Simulation summary

| Crystal | Space group | Case | Functional | Result | expt. |
|---|---|---|---|---|---|
| orthorhombic BaCl2 | Pnma | - | PBEsol | crystallographic density D$_{x}$ 4.049 g cm⁻³; average nearest-neighbour interatomic distance 3.089 Å; a-axis lattice constant 7.782 Å; cell parameter along the b axis 4.687 Å; lattice constant c 9.366 Å; average distance from the Ba site to its 7 nearest neighbors 3.125 Å | density 3.9 g/cm³ (given as relative density), a = 7.878, b = 4.736, c = 9.436 Å (polycrystal, 295 K, X-ray diffraction, on the paper's own axes) |
| SnReSeTe$_{3}$ | P3m1 | - | rev-vdW-DF2 | crystallographic density D$_{x}$ 7.818 g cm⁻³; average nearest-neighbour interatomic distance 2.808 Å; a-axis lattice constant 3.684 Å; lattice constant c 13.86 Å; average distance from the Re site to its 6 nearest neighbors 2.714 Å | - |
| MoNb$_{4}$N$_{5}$ | Immm | - | PBEsol | crystallographic density D$_{x}$ 8.590 g cm⁻³; average nearest-neighbour interatomic distance 2.160 Å; a-axis lattice constant 3.042 Å; cell parameter along the b axis 4.351 Å; lattice constant c 15.71 Å; average distance from the Mo site to its 6 nearest neighbors 2.204 Å | - |
| CaFe$_{2}$P$_{2}$ | I4/mmm | - | PBEsol | crystallographic density D$_{x}$ 5.115 g cm⁻³; average nearest-neighbour interatomic distance 2.345 Å; a-axis lattice constant 3.793 Å; lattice constant c 9.645 Å; average distance from the Ca site to its 22 nearest neighbors 3.211 Å | a = 3.855, c = 9.985 Å |
| Sc$_{4}$GaN$_{5}$ | R$\bar{3}$m | - | PBE | crystallographic density D$_{x}$ 4.747 g cm⁻³; average nearest-neighbour interatomic distance 2.229 Å; a-axis lattice constant 3.175 Å; lattice constant c 38.41 Å; average distance from the Ga site to its 6 nearest neighbors 2.189 Å | - |
| RhAl | P3m1 | - | PBEsol | crystallographic density D$_{x}$ 7.559 g cm⁻³; average nearest-neighbour interatomic distance 2.479 Å; a-axis lattice constant 2.810 Å; lattice constant c 8.348 Å; average distance from the Al site to its 12 nearest neighbors 2.736 Å | RhAl (Pm-3m): density 8.1 g/cm³ (X-ray) |
| cubic PbHfO$_{3}$ | - | - | PBEsol | crystallographic density D$_{x}$ 10.39 g cm⁻³; average nearest-neighbour interatomic distance 2.224 Å; a-axis lattice constant 4.107 Å; average distance from the Hf site to its 6 nearest neighbors 2.054 Å | - |
| Ru$_{5}$Ni$_{3}$Ge$_{4}$ | Pmm2 | - | PBEsol | crystallographic density D$_{x}$ 10.30 g cm⁻³; average nearest-neighbour interatomic distance 2.442 Å; a-axis lattice constant 3.908 Å; cell parameter along the b axis 5.018 Å; lattice constant c 7.987 Å; average distance from the Ru site to its first coordination shell 2.717 Å | - |
| Sc$_{2}$O$_{3}$ | P$\bar{3}$m1 | - | PBEsol | crystallographic density D$_{x}$ 4.215 g cm⁻³; average nearest-neighbour interatomic distance 2.097 Å; a-axis lattice constant 3.362 Å; lattice constant c 5.550 Å; average distance from the Sc site to its 7 nearest neighbors 2.205 Å | Sc2O3 (body-centred cubic, Ia-3): density 3.864 g/cm³ |
| Mg2Be2TeSe3 | R3m | - | PBEsol | crystallographic density D$_{x}$ 3.935 g cm⁻³; average nearest-neighbour interatomic distance 2.373 Å; a-axis lattice constant 3.956 Å; lattice constant c 40.28 Å; average distance from the Be site to its 4 nearest neighbors 2.355 Å | - |
| LiLu2Pt | Fm-3m | +1.6% uniaxial strain along [001] | PBEsol | crystallographic density D$_{x}$ 11.62 g cm⁻³; average nearest-neighbour interatomic distance 2.948 Å; shortest bond length from Pt to its first coordination sphere 2.948 Å; distance from Pt to its farthest first-shell neighbor 2.948 Å; mean transverse strain ε$_{trans}$ -0.488 % | - |
| Al$_{4}$Sb$_{3}$N | P$\bar{4}$3m | - | r2SCAN | crystallographic density D$_{x}$ 4.384 g cm⁻³; average nearest-neighbour interatomic distance 2.251 Å; a-axis lattice constant 5.693 Å; average distance from the Al site to its first coordination shell 2.010 Å | - |
| Ga$_{2}$AsI | P3m1 | - | rVV10 | crystallographic density D$_{x}$ 4.352 g cm⁻³; average nearest-neighbour interatomic distance 2.692 Å; a-axis lattice constant 4.103 Å; lattice constant c 35.74 Å; average distance from the As site to its 3 nearest neighbors 2.463 Å | - |
| BaSrHfPbO$_{6}$ | F$\bar{4}$3m | - | PBEsol | crystallographic density D$_{x}$ 8.020 g cm⁻³; average nearest-neighbour interatomic distance 2.236 Å; a-axis lattice constant 8.365 Å; average distance from the Pb site to its 6 nearest neighbors 2.138 Å | - |
| Mg$_{2}$Sn$_{2}$S$_{3}$Se | Cm | - | PBEsol | crystallographic density D$_{x}$ 4.452 g cm⁻³; average nearest-neighbour interatomic distance 2.665 Å; a-axis lattice constant 13.34 Å; cell parameter along the b axis 3.900 Å; lattice constant c 6.692 Å; conventional unit cell angle β 98.86 ° | - |
| PbRuSb$_{2}$ | R3m | at a pressure of 4 GPa | PBEsol | crystallographic density D$_{x}$ 9.651 g cm⁻³; average nearest-neighbour interatomic distance 2.740 Å; average distance from the Sb site to its first coordination shell 2.660 Å | - |